Simulation summary

tetragonal ordered Zr2Sn0.125Si0.875 (I422), dilute limit of Sn doping | r²SCAN | impurity solution enthalpy: -1.20 eV | dopant solution energy at the solubility limit: 0.61 eV | solute misfit volume ΔV: 10.6 Å^3 | E_b (solute–vacancy): 0.13 eV
rhombohedral KZn4As2P (R-3m) | r2SCAN+rVV10 | shear modulus μ: 32 GPa | Young's modulus of elasticity: 80 GPa
rhombohedral UZrC2 (R-3m) | LDA | mean atomic volume: 13.5 Å³/atom
chalcopyrite magnesium silicon arsenide | HSE06 | theoretical minimum direct band gap: 1.82 eV | theoretical band gap in the presence of spin-orbit coupling: 1.77 eV | density ρ: 3.59 g cm⁻³ | decomposition energy ΔE_d (compound minus competing phases): -13 meV/atom [lab value: band gap 1.83 eV, optical gap 1.83 eV (at an unstated temperature)]
orthorhombic CuHg2InS4 (Pmn21) | HSE06 | theoretical minimum direct band gap: 0.75 eV
trigonal Ge2Sb2S5 (P-3m1) | HSE06 | theoretical minimum direct band gap: 0.29 eV | theoretical band gap in the presence of spin-orbit coupling: 0.20 eV
monoclinic PrTaO4 (praseodymium orthotantalate) (P21/c) | HSE06 (remark: 4f levels left out) | theoretical minimum direct band gap: 5.30 eV | theoretical band gap in the presence of spin-orbit coupling: 5.12 eV
tetragonal La2Pd5Ge2 (P4/mmm) | r²SCAN | net magnetic moment μ: 0.00 μB/atom
tetragonal Pr24Mg7Hf (P4/mmm) | r²SCAN | density ρ: 5.95 g cm⁻³ | decomposition energy ΔE_d (compound minus competing phases): 56 meV/atom | DOS at the Fermi level: 1.16 per eV per atom
monoclinic SrZrGeO5 (C2/c) | r²SCAN | theoretical energy band gap: 4.35 eV
ScInTe3 (Cmc21) | rev-vdW-DF2 | mean atomic volume: 31.7 Å³/atom
hexagonal LiNi6Ga6 (P6/mmm) | r²SCAN | enthalpy of formation: -0.39 eV per atom